Simulation summary

InAgOS [P3m1, No. 156] / PET-OMat-S (machine-learned potential) / volume per atom 20.2 Å3/atom
molybdenum mononitride [P6$_{3}$/mmc, No. 194], (0001) biaxial strain, ε = +2% / r2SCAN meta-GGA / volume per atom 10.3 Å3/atom [lab value: unstrained MoN (P63mc): volume 10.01 Å³/atom (diffraction)]
Pb$_{3}$SSe$_{2}$ [P$\bar{3}$m1, No. 164] / DFT (PBE) / volume per atom 29.1 Å3/atom
tetragonal germania, (001) biaxial strain, ε = -1% / SevenNet-0 (machine-learned potential) / volume per atom 9.6 Å3/atom [lab value: unstrained GeO2 (P42/mnm): volume 9.23 Å³/atom (diffraction)]
gray selenium / r2SCAN meta-GGA / volume per atom 28.6 Å3/atom [lab value: volume 26.10 Å³/atom (diffraction)]
TaAl$_{2}$SbO$_{8}$ [P2, No. 3] / DFT (PBEsol) / volume per atom 10.0 Å3/atom
NbMoS4 [P-3m1], -0.8% biaxial strain in the (0001) plane / PBE+D3(BJ) / volume per atom 17.7 Å3/atom
Sn$_{2}$S$_{3}$Se [P3m1, No. 156], 1 GPa / PBE+D3(BJ) / volume per atom 22.6 Å3/atom
Sr3HfTi2O9 [P4/mmm], +1% biaxial strain in the (100) plane / r2SCAN meta-GGA / volume per atom 12.8 Å3/atom
cubic germanium monoselenide, (001) biaxial strain, ε = +1.5% / MACE-MPA-0 (machine-learned potential) / volume per atom 23.3 Å3/atom [lab value: unstrained GeSe (Pnma): volume 22.57 Å³/atom (diffraction)]
InBP2 [R3m] / DFT (PBEsol) / volume per atom 17.9 Å3/atom
W$_{2}$VSi$_{6}$ [C2/m, No. 12] / PET-OMat-S (machine-learned potential) / volume per atom 13.4 Å3/atom
GeSi$_{3}$ [P3m1, No. 156], (0001) biaxial strain, ε = -2.4% / DFT (PBE) / volume per atom 20.3 Å3/atom
Nb$_{4}$Ta$_{3}$ZrN$_{8}$ [P3m1, No. 156] / r2SCAN meta-GGA / volume per atom 10.8 Å3/atom
Sb$_{2}$GeO$_{5}$ [Imm2, No. 44] / PBE+D3(BJ) / volume per atom 15.9 Å3/atom
PbLaLiP$_{2}$ [Pmmm, No. 47] / PET-OMat-S (machine-learned potential) / volume per atom 22.2 Å3/atom